formula  symmetry  system  theory  remark  computed VBM–CBM gap [eV]  experiment
V6SnPb  Pm-3, #200  fixed V6AlSn cell  r²SCAN  -  0.00  -
RbLiCuAs  P21/m, #11  -  evGW0@PBEsol  -  0.98  -
BaTiSe3  I4/mcm  -  HSE  -  0.55  BaTiSe3 (P31c): band gap 0.2 eV (lowest absorption edge in polarised infrared transmission)
InN  P42/mnm, #136  under biaxial strain of -1.5% in the (001) plane, other dimensions fixed  B3PW91  -  1.23  unstrained InN (P63mc): band gap 0.7 eV (300 K, direct)
ScRhGe  P-62m, #189  +1.6% uniaxial deformation along [11-20]  r²SCAN  -  0.00  -
Ba3Sr3Ir3Al2Ga  Cm, #8  +1.6% uniaxial deformation along [010]  HSE  -  0.00  -
C31H27NO  P1  +1.2% biaxial strain in the (100) plane  DD-RSH-CAM  -  4.30  -
CrFe3  R-3m, #166  -  r²SCAN  doubtful  0.00  -
CdHfF6  Fm-3m, #225  -  HSE  -  8.06  -
IrCo2NiGa4  R-3m, #166  -  HSE12s  -  0.00  -
Cs2FeF5  P4/mmm, #123  fixed Rb2FeF5 cell  B1WC  -  3.89  -
MgHg4STe4  I-4m2  -  B3PW91  -  0.74  -
NaLi2Y3S6  C2/m, #12  -  HSE  -  3.08  -
Tl3AsS3  R3m, #160  -  HSE06@PBE  -  1.28  -
In2Te  Cmcm, #63  -  HSE  -  0.00  -
C8H7SbO2  P21, #4  -  HSE06+D3  -  3.29  -
Ag3HfH7  Fmm2, #42  -  HSE  -  1.12  -
SrPtCuGa2  P4/nmm, #129  under biaxial strain of +1.5% in the (001) plane  OFR2  -  0.00  -
Co2Pt  Cmcm  -1.2% uniaxial strain along [100]  GGA-PBEsol  -  0.00  -
CoCuIn  I4mm  at 12 GPa  HISS  -  0.00  -
KNaPH  P3m1  -1.5% uniaxial strain along [11-20]  HSE  -  1.84  -
Sr2MgH6  P-3m1, #164  +2% uniaxial deformation along [11-20]  DD-PBE0  -  3.99  -
scheelite LuVO4  -  under biaxial strain of -3.6% in the (110) plane, other dimensions fixed  HSE  -  4.08  unstrained LuVO4 (I41/amd): band gap 3.79 eV (normal-incidence reflectance maximum)
Hf2Se3  C2/m, #12  fixed Hf2S3 cell  r²SCAN+D3(BJ)  -  0.00  -